DFT results

| Formula | Space group | System | Method | Remark | Result | lab value |
|---|---|---|---|---|---|---|
| O3-type sodium chromium disulfide | R-3m, rhombohedral | - | DFT (LDA) | - | largest spin moment on one atom 2.874 μB | ordered moment = 3 μB (O3-type layered, rhombohedral, for Cr, quoted experimental value) |
| Si3Ge2Sn | P3m1 | - | DFT-PBEsol | - | lattice constant a 4.016 Å; lattice constant c 9.903 Å | - |
| MgCdZnO3 | P3m1 | (11-20) surface, 9.4 Å film | DFT (r2SCAN) | - | electron affinity 4.04 eV | - |
| tin disulfide | - | ultrathin sheet | r²SCAN+D3(BJ)-ATM | - | ionization energy 7.11 eV | - |
| lead chloride(110) slab | Fm-3m, cubic | t_film = 12.2 Å | DFT (r2SCAN) | doubtful: it includes the strain energy of another functional's geometry | surface energy 0.22 J/m² | - |
| fluorite-type AuGa2(111) slab | - | t_film = 3.5 Å | DFT (r2SCAN) | - | density of states within about 0.2 eV of the Fermi level 0.357 states/eV per atom | - |
| CHf2N4Nb2Ta | Cm, monoclinic | - | SCAN | doubtful: it includes the strain energy of another functional's geometry | energy of mixing from Hf2Nb3CN4 and Hf2Ta3CN4 in the Cm structure -13.07 meV/atom | - |
| alpha-C2SiTi3 | - | P substituting for C (PC), on 1 of 16 sublattice sites | MACE-MPA-0 (machine-learned potential) | - | substitution energy 1.16 eV | - |
| B1 scandium nitride(110) slab | - | t_film = 4.7 Å | DFT-PBEsol | - | density of states within about 0.2 eV of the Fermi level 0.286 states/eV per atom | - |
| GaO3Y | R3c, rhombohedral | - | DFT (r2SCAN) | - | hole mass (harmonic mean over directions) 2.213 m_e; shear modulus (Hill average) 76.86 GPa; Young's modulus (Hill average) 197.4 GPa; highest zone-centre vibration of the computed cell 699.6 cm⁻¹; energy of mixing from Y2O3 and Ga2O3 in the R-3c structure -1.419 meV/atom; Poisson's ratio (Hill average) 0.284 | - |
| ZnO | P42/mnm | P substituting for O, 1 in 16 | RPBE | doubtful: it includes the strain energy of another functional's geometry | substitution energy 4.68 eV | - |
| hcp Gd | P63/mmc | (0001) surface, 5.8 Å film | revPBE | - | magnetic moment 8.15 μB per atom | - |